Calculated properties

[LDA+U] K2UF6 (potassium hexafluorouranate(IV)) (P-62m): largest on-site spin moment = 1.676 Bohr magnetons
[HSE06 hybrid DFT] Hf2TiV2Se10 (P-3m1): largest on-site spin moment = 1.407 Bohr magnetons
[WC] MoF3 (molybdenum(III) fluoride) (Pm-3m): largest on-site spin moment = 2.005 Bohr magnetons; vs measured: MoF3 (rhombohedral VF3 type, R-3c): ordered moment = 3 μB (for Mo, approximate, neutron diffraction)
[r2SCAN meta-GGA] Ba2ScFeO6 (P4/mmm), spins parallel: largest on-site spin moment = 2.733 Bohr magnetons
[DFT (PBEsol)] Na2HgMnCl6 (R3), spins alternating (10-11) planes: largest on-site spin moment = 4.330 Bohr magnetons, total energy relative to the ferromagnetically initialized calculation = -20.15 meV per Mn atom
[PBE+U] FeMoO3F2 (Cmcm): largest on-site spin moment = 3.770 Bohr magnetons
[DFT-LDA] MnCl3 (manganic chloride) (R-3): largest on-site spin moment = 3.513 Bohr magnetons
[r2SCAN meta-GGA] SmSb2O4Cl (P4/mmm): largest on-site spin moment = 4.953 Bohr magnetons
[LDA+U] VGeO4 (Pmmn): largest on-site spin moment = 1.020 Bohr magnetons
[HSE06 hybrid DFT] Ba2MnMoO6 (Fm-3m): largest on-site spin moment = 4.445 Bohr magnetons; vs measured: ordered moment = 4.04 μB (cubic rock-salt-ordered double perovskite, powder, for Mn, neutron diffraction)
[DFT (PBEsol)] rutile vanadium(IV) oxide (P42/mnm), two-up, two-down spin sequence: largest on-site spin moment = 0.693 Bohr magnetons, E − E(FM start) = 46.09 meV per V atom, density of states N(E) averaged over approximately EF ± 0.4 eV = 0.725 states/eV per atom
[DFT (PBEsol)] Cr3Ru (Pm-3n), fixed Cr3Co cell: largest on-site spin moment = 0.000 Bohr magnetons, Voigt-Reuss-Hill Poisson ratio ν_VRH = 0.347, vL (polycrystal) = 7.911 km/s, polycrystalline transverse sound velocity = 3.825 km/s, elastic-constant Debye temperature TD = 577.0 K
[HSE06 hybrid DFT] NiAg2Mn2O6 (R3), at 2 GPa: largest on-site spin moment = 2.986 Bohr magnetons
[DFT (PBEsol)] Hf6MnAsP (P-6), antiferromagnetic order between adjacent (0001) planes (remark: doubtful): largest on-site spin moment = 0.000 Bohr magnetons, total energy relative to the ferromagnetically initialized calculation = 22.12 meV per Mn atom
[r2SCAN meta-GGA] Pb2CoTeO6 (R-3), [0001] axis strained uniaxially by +2.4%: largest on-site spin moment = 2.698 Bohr magnetons, E_strain = 3.702 meV per atom, σ_uniaxial (tensile > 0) = 3.964 GPa; vs measured: Pb2CoTeO6 (P21/c): ordered moment = 2.43 μB (for Co, at 5 K, by neutron diffraction, on a powder)
[HSE06 hybrid DFT] HfVS3Te (P3m1), +3% (0001) biaxial strain (remark: doubtful: the k-mesh, or the interpolation on it, may be too coarse): largest on-site spin moment = 1.765 Bohr magnetons